First-principles data

When MgB₂Br₈ (P-3m1) (at p = 8 GPa) is calculated with HSE06@PBE, the calculated Eg^dir is 2.796 eV. We ran r²SCAN+rVV10 on MoWSe₂Te₂ (P3m1) (ε_biax = -1.5% in the (0001) plane, all other strains zero) and found that its calculated Eg^dir is 1.393 eV. When ZrCaO₃ (Pm-3m) (same cell size and shape as CaTiO₃) is calculated with HSE06, the calculated Eg^dir is 5.293 eV. When In2O3 (Ia-3) is measured, the band gap is 2.7 eV. When In₂O₃ (P3₁21) is calculated with RPBE, the calculated Eg^dir is 0.555 eV. Experiment gives Se (P3121) a smallest direct gap of 1.95 eV (at an unstated temperature). We ran PBE+D4+SOC on Se (P3₁21) and found that its calculated Eg^dir is 0.392 eV. Measurements on NbBiO4 (P-1) find a band gap of 3.36 eV (powder, diffuse reflectance). We ran PBE0@PBE on NbBiO₄ (Cmmm) and found that its calculated Eg^dir is 3.487 eV. In the lab, unstrained ZrO2 (monoclinic, P21/c) shows a smallest direct gap of 5.3 eV (electron energy loss spectroscopy). When ferroelectric orthorhombic ZrO₂ (+1.6% strain along the [001] axis, no transverse cell relaxation) is calculated with r²SCAN0, the calculated Eg^dir is 6.706 eV. In experiments on unstrained TiSrO3 (cubic perovskite, Pm-3m), the smallest direct gap is 3.75 eV (Γ-Γ). When cubic perovskite TiSrO₃ (uniaxial strain ∥ [110]: +2%) is calculated with HSE06, the calculated Eg^dir is 3.586 eV. We ran HSE06@PBE on Li₂AgNaH₈N₄ (C2) (+3.6% strain along the [001] axis, no transverse cell relaxation) and found that its calculated Eg^dir is 4.102 eV. We ran HSE06 on LaLi₃PSb (P3m1) (same cell size and shape as Li₃LaPAs) and found that its calculated Eg^dir is 1.154 eV. When SnSr₂GeF₈ (P4mm) is calculated with LDA, the calculated Eg^dir is 3.650 eV. We ran GW (G0W0@PBE) on GeSi₂ (P-3m1) ((0001) biaxial strain, ε = +1.2%) and found that its calculated Eg^dir is 1.461 eV.